DFT results

## Sr2BiAlO6 [P21/c], (110) surface, against: water
band alignment in G0W0 (on r²SCAN's bands) results
remark: from the mean of two faces 1.9 eV apart; about 1.7 eV less on a face of like energy; a learned potential puts a cut that couldn't be used 0.31 J/m² lower
CBM energy above the H⁺/H₂ redox level at pH 7 (G₀W₀): 0.53 eV
limiting driving force for water splitting at pH 7 on the most stable surface (G0W0): 0.53 eV

## AuLi4 [I4/m]
r²SCAN+rVV10 results
B0: 31 GPa

## C2HfNb2 [R-3m], dilute Cu impurity
r2SCAN meta-GGA results
ΔH_sol(Cu): 2.76 eV
solution energy of Cu at the solubility limit: 2.81 eV
ΔV per Cu atom: 9.2 Å3
enthalpy of solution at saturation relative to that from the pure element: 0.05 eV

## AgGeSiP3 [Cm]
r2SCAN meta-GGA results
B0: 86 GPa

## Al3Yb [P6_3/mmc]
r2SCAN meta-GGA results
B0: 73 GPa
experimental value: Al3Yb (Pm-3m): bulk modulus = 91.3 GPa (polycrystal, 295 K, resonant ultrasound spectroscopy)

## FGa2ILa5Ni3Si3 [R3m]
r²SCAN+rVV10 results
formation energy per atom: -1.2 eV/atom

## LaFeGe2O7 [C2]
r2SCAN meta-GGA results
cell volume per atom: 14 Å³/atom

## B2Mo3 [P4/mbm]
RPBE results
DFT-RPBE ΔΔE_ads(C − O): 3.18 eV

## Al2As4KS10Tl [P1], (1-10) face
r2SCAN meta-GGA results
surface energy per unit area: 0.3 J/m^2

## AuCTaV [P-3m1], (0001) face
r2SCAN meta-GGA results
remark: on (0001), next to Au
kinetic barrier to dissociative adsorption of H2O gas with the r2SCAN meta-GGA: 1.18 eV
activation barrier Ea for H2O(ads) dissociation calculated with the r2SCAN functional: 1.45 eV
ETS for H2O dissociation in r2SCAN: 1.18 eV
E_ads(dissociated H2O, adjacent fragments, r2SCAN): 0.67 eV

## Mg10Ni5O21Sc4 [C2/m]
HSE06 hybrid DFT results
calculated smallest valence-to-conduction band separation at the same k-point: 5.18 eV
crystallographic density Dx: 4.37 g/cm³
formation energy with respect to competing phases: 55 meV atom⁻¹

## O3SeSr [Pnma]
r²SCAN+rVV10 results
formation energy per atom: -2.1 eV/atom
experimental value: O3SeSr (phase not stated): formation enthalpy = -250.4 kcal/mol (298 K)

## FePa [Cmcm], non-spin-polarized
r²SCAN+rVV10 results
formation energy per atom: 0.0 eV/atom

## Li2MgNi3O8 [P4_332]
r2SCAN meta-GGA results
net spin moment: 0.0 μB per atom

## N36Na11Zr24 [Pmmm], (001) face
r2SCAN meta-GGA results
surface energy per unit area: 0.9 J/m^2

## Mg3Ti4N4 [P-3m1], (0001) surface
r2SCAN meta-GGA results
remark: on (0001), nearest to Mg
kinetic barrier to dissociative adsorption of H2O gas with the r2SCAN meta-GGA: 0.03 eV
activation barrier Ea for H2O(ads) dissociation calculated with the r2SCAN functional: 0.42 eV
ETS for H2O dissociation in r2SCAN: 0.03 eV